[HSE06+BSE] 2H-tungsten(IV) selenide (space group #194), [1-100], [11-20] shear strain component = +3.38%: median of the energy distribution of optical transitions = 3.915 eV
[HLE17] SrSnS3 (space group Cmcm): hole effective mass m_h* harmonically averaged over directions = 0.683 m0
[HSEsol] MoPt (space group Pmma): near-Fermi-level density of states (DOS, window half-width ≈ 0.2 eV) = 0.424 states/eV per atom, average Fermi velocity = 5.485 10⁵ m/s
[DFT (r2SCAN)] h-Al₂Ti: longest Al bond length in the first coordination shell = 2.884 Å
[r2SCAN+rVV10] Hf₂TiZr₃Ge₄ (space group #38): volume per atom = 18.5 Å³ per atom
[N12] NbTe4 (space group P4/mcc), +0.75% biaxial strain in the (100) plane: volume per atom = 28.5 Å³ per atom; vs expt.: unstrained NbTe4 (P4/mcc): volume 28.88 Å³/atom (diffraction)
[r2SCAN+D3(BJ)] C₄O₂S₄ (space group #14), external pressure of 1 GPa: hole effective mass m_h* harmonically averaged over directions = 2.713 m0
[DFT (LDA)] Ba3CaS4 (space group Pmma) (remark: doubtful: it includes the strain energy of another functional's geometry): E_form = -2.17 eV per atom
[optB88-vdW] V₂CrCN₂ (space group #139), in the CrNb₂CN₂ lattice: near-Fermi-level density of states (DOS, window half-width ≈ 0.2 eV) = 0.649 states/eV per atom, DOS spin polarization near E_F = -3.33 %, highest spin moment of any atom = 2.011 Bohr magnetons
[r2SCAN+rVV10] GeSn2Zn3O6 (space group P4mm), at 1 GPa: electron effective mass = 0.63 m0
[DFT (r2SCAN)] Na2CuSbS4 (space group Pmm2): net magnetization = 0.12 μB per atom
[HISS] CuHfSi₂ (space group #129): bulk modulus = 147 GPa
[SCAN] W₂TaN₃ (space group #155): E_form = -0.51 eV per atom
[hybrid DFT (HSE06)] Al₅Ir₂Ta (space group #139): lowest ω_opt(Γ) (< 0 if imaginary) = 98.29 cm^-1
[DFT-PBEsol] Ga₃InPSb₃ (space group #38), (100) in-plane biaxial strain of +3%, no out-of-plane cell relaxation (remark: doubtful): extinction coefficient at 589 nm = 1.696
[PBEsol+DMFT] Ir₂Fe (space group #11): maximum dynamically screened moment of a d shell in the paramagnetic state = 1.128 Bohr magnetons, largest instantaneous d-electron local moment = 2.137 Bohr magnetons, quasiparticle mass enhancement 1/Z = 1.874